Simulation summary

According to DFT (PBEsol), SnGe2Se3 [I4/mmm] has a lattice constant a of 4.036 Å, a lattice constant c of 17.11 Å, a density of 5.968 g/cm³ and a mean distance to the nearest neighbour of 2.747 Å.
According to DFT (PBE), TiWN [P31m] (-1.2% biaxial strain in the (0001) plane) has a strain normal to the (0001) plane of 1.064 %.
According to DFT (PBEsol), NiRu2PtSi4 [Pm] has a volume of 13.3 Å³ per atom.
According to r2SCAN+rVV10, NiInSi [I4mm] has a density of states within about 0.2 eV of the Fermi level of 0.513 states/eV per atom and a mean Fermi velocity of 8.158 10⁵ m/s.
According to r2SCAN+D3(BJ), Mo2W2S5Se3 [P3m1] (biaxially strained by +1.2% in the (0001) plane) has an energy relative to the unstrained cell of 4.560 meV/atom and a mean in-plane stress, positive in tension of 3.166 GPa.
At the DFT (PBE) level, TaWMoP3 [Cm] (-2% biaxial strain in the (100) plane) shows a density of states within about 0.2 eV of the Fermi level of 0.480 states/eV per atom, an energy relative to the unstrained cell of 15.97 meV/atom and a mean in-plane stress, positive in tension of -8.670 GPa.
At the SevenNet-0 (machine-learned potential) level, NbTaHf6C8 [C2/m] (remark: without LO-TO splitting) shows a top optical phonon of 661 cm⁻¹.
At the vdW-DF-cx level, L12 ScGa3 [Pm-3m] (on the lattice of ScAl3) shows a bulk modulus of 74 GPa.
At the rSCAN level, PbTl2Se3 [P-1] (in the unit cell of Tl2SnSe3) shows a density of states within about 0.4 eV of the Fermi level of 0.338 states/eV per atom.
At the DFT (r2SCAN) level, HfTeO4 [Cmmm] (remark: doubtful) shows a mean electron mass of 0.45 electron masses.
According to DFT-LDA, CdSnS2 [R3m] (-0.75% uniaxial strain along [1-100]) (remark: doubtful: the gap is so narrow that the bands may be inverted) has a mean electron mass of 0.34 electron masses.
At the PET-OMat-S (machine-learned potential) level, HgPdMgCa2 [Imm2] shows an energy of formation of -0.53 eV per atom.
According to r2SCAN+rVV10, Nb3TaAs2Sb2 [Cm] has a volume of 19.4 Å³ per atom.
According to MS2, a sheet of VSSe (on the lattice of MoSSe) has an ionization potential of 6.01 eV.
According to DFT (PBE), Al8Mn4Ta [I4/mmm] has a density of states within about 0.4 eV of the Fermi level of 0.724 states/eV per atom.
At the DFT (PBE) level, HfN (hafnium mononitride) [P6_3/mmc] shows a volume of 11.8 Å³ per atom. Experimentally, HfN (Fm-3m) has a volume of 11.53 Å³/atom (diffraction).